## Cr₂Se₂Te, freestanding sheet, two layers, turned 180°, Te over Se
rev-vdW-DF2 results
net magnetization: 1.20 μB/atom

## PdFe2 (space group I4/mmm)
RPBE results
net magnetization: 1.99 μB/atom

## Co₂Ni₂PdPt₃ (space group #25)
PBE results
net magnetization: 0.86 μB/atom

## GeO₄V (space group #65), 1 + 1 superlattice
revPBE results
net magnetization: 0.16 μB/atom

## Co2NiIrAl4 (space group P4/mmm), 1 + 1 superlattice
PBE results
remark: doubtful
net magnetization: 0.03 μB/atom

## Mn2RhCo (space group Fm-3m)
PBE results
net magnetization: 2.01 μB/atom

## CoO₂ (cobalt dioxide), freestanding sheet, two layers, parallel, O over a deeper O
r²SCAN+D3(BJ) results
net magnetization: 0.33 μB/atom

## CoPd (space group R-3m), 1 + 1 superlattice
PBE results
net magnetization: 1.07 μB/atom
measured: CoPd (alloy, Fm-3m): saturation moment per atom = 1.165 μB (magnetic induction)